DFT results

HSE06+D3 gives ZrLi2F6 in R-3 a calculated smallest direct gap of 8.90 eV, a ρ of 3.37 g/cm^3 and a decomposition energy (negative if stable) of 125 meV per atom.
r2SCAN+rVV10 predicts that Sr2Li2BN3 in R-3m has a calculated smallest direct gap of 1.50 eV.
HSE06 gives Lu2Sr3O2F8 in I4/mmm a calculated smallest direct gap of 6.16 eV.
HSE06 predicts that NaAu2P in I41/amd has a calculated smallest direct gap of 1.75 eV.
Experimentally, Ba3Y4O9 (R3) has a band gap of 5.59 eV (powder, diffuse reflectance). r²SCAN predicts that Ba3Y4O9 in R3 has a calculated smallest direct gap of 4.25 eV.
r²SCAN gives Cr3MnLiS6 in C2 a calculated smallest direct gap of 1.03 eV.
r2SCANh predicts that Y2La2N2Te3 in C2/m has a calculated smallest direct gap of 2.10 eV and a ρ of 5.92 g/cm^3.
r2SCAN+U predicts that FeNdRa2O5 in Ima2 (remark: 4f levels left out) has a calculated smallest direct gap of 2.90 eV.
PBEsol gives Li2O in Fm-3m a calculated smallest direct gap of 5.35 eV.
HSEsol gives ZnLi2SiSe4 in Pmn2_1 a calculated smallest direct gap of 2.96 eV, a ρ of 3.97 g/cm^3 and a decomposition energy (negative if stable) of 11 meV per atom.
r²SCAN gives SrSnN2 in I-4m2 a calculated smallest direct gap of 1.26 eV.
HSE06 gives AlSiCN in Pmc2_1 a calculated smallest direct gap of 4.36 eV.
r²SCAN gives Y2MnO4 in Pbam a calculated smallest direct gap of 0.77 eV.
r2SCAN+rVV10 predicts that PtK4Se5 in Pmma (no spin) has a calculated smallest direct gap of 1.22 eV.
As measured, LiF (NaCl structure, Fm-3m) has a band gap of 13.6 eV. As measured, LiF (phase not stated) has a density of 2.64 g/cm³ (single crystal, 4 K). HSE06 gives wurtzite LiF a calculated smallest direct gap of 9.96 eV, a ρ of 2.16 g/cm^3 and a decomposition energy (negative if stable) of -761 meV per atom.
PBE gives WKF7 in R3m a calculated smallest direct gap of 4.36 eV.
HSE06 predicts that BaPbF6 in R-3m has a calculated smallest direct gap of 5.52 eV and a ρ of 5.88 g/cm^3.
HSE06 predicts that WNaCs2Br6 in Fm-3m has a calculated smallest direct gap of 3.00 eV.
HSE06 gives AuLu4Na3O8 in R-3m a calculated smallest direct gap of 3.68 eV.
r2SCAN+rVV10 gives CsRbO in C2/m a calculated smallest direct gap of 1.32 eV.
HSEsol predicts that PbCs2O3 in Cmcm has a calculated smallest direct gap of 3.03 eV and a ρ of 6.67 g/cm^3.
HSE06 gives NaH3F4 in R-3 a calculated smallest direct gap of 10.01 eV.
HSE06 gives Li2NaN in P6_3/mmc a calculated smallest direct gap of 1.54 eV.
In the lab, Bi2O3 (β, tetragonal, P-421c) shows a band gap of 2.58 eV. r2SCAN+D4 gives Bi2O3 in C2 a calculated smallest direct gap of 2.72 eV.